Simulation summary

- CaFCl (P4/nmm), same cell size and shape as SrFCl: PBE (remark: without LO-TO splitting) highest phonon wavenumber at q = 0 (without LO–TO splitting) 287 cm^-1
- VRuSi (F-43m): PET-OMat-S (machine-learned potential) lowest zone-centre optic mode frequency (negative when imaginary) 177.2 cm^-1
- FeSe (Fm3̄m): rev-vdW-DF2 (remark: not the ground state; doubtful) total-energy difference E − E_P4/nmm 365.7 meV per atom
- Zn4S3O (Cm), +2.4% biaxial strain in the (010) plane, other dimensions held: PBE+D3(BJ) theoretical minimum direct band gap 0.621 eV
- Al₄Ga₂N₃Sb₃ (P3m1): rVV10 electronic density of states near the Fermi level (within about 0.4 eV) 0.312 states/eV per atom
- SnSSe (P2/m), +1% uniaxial strain along [001]: B3PW91 theoretical E_g 1.74 eV [measured: SnSSe (alloy, P-3m1): band gap = 1.59 eV (nanostructure, diffuse reflectance)]
- Ga₃PSb₂ (P3m1): r²SCAN electronic density of states near the Fermi level (within about 0.2 eV) 0.030 states/eV per atom
- VHfSe₄ (Pc): PBEsol electronic density of states near the Fermi level (within about 0.4 eV) 0.441 states/eV per atom, near-E_F spin polarization 70.08 %, maximum spin magnetic moment on a single atom 1.316 μB